Simulation summary

We ran PET-MAD-S 1.6 (machine-learned potential) on ordered Sc0.5In0.5N (R-3m) (+3% uniaxial deformation along [0001]) and found that its cell volume per atom is 12.1 Å³/atom. When Mn2NiAuSb2 (R3m) is calculated with PET-OMat-S (machine-learned potential), the min. optical phonon freq. at Γ (imag. as negative) is 55.12 cm^-1. When SnGe4SeTe4 (R3m) (under uniaxial strain of +1.5% in the [0001] direction, other dimensions fixed) is calculated with DFT-PBEsol, the theoretical E_gap is 0.41 eV. When T2-phase NaNbO3 ((100) biaxial strain, ε = +0.5%) is calculated with DFT-PBEsol, the cell volume per atom is 11.9 Å³/atom. In experiments on unstrained NaNbO3 (Pbcm), the volume is 11.89 Å³/atom (diffraction). When Pd4Al3Sn (R3) is calculated with SCAN (remark: doubtful: it includes the strain energy of another functional's geometry), the formation enthalpy is -0.89 eV per atom. We ran DFT (LDA) on V2OSeI2 (P4mm) (remark: doubtful: it includes the strain energy of another functional's geometry) and found that its formation enthalpy is -1.10 eV per atom. We ran DFT-PBE on W (Im-3m) and found that its C44 is 147.1 GPa. In experiments on it, the C44 is 152.7 GPa (single crystal, 293 K, ultrasonic). When Sr2TiIrO6 (I4/m) is calculated with DFT-PBEsol, the bulk modulus B0 is 192 GPa.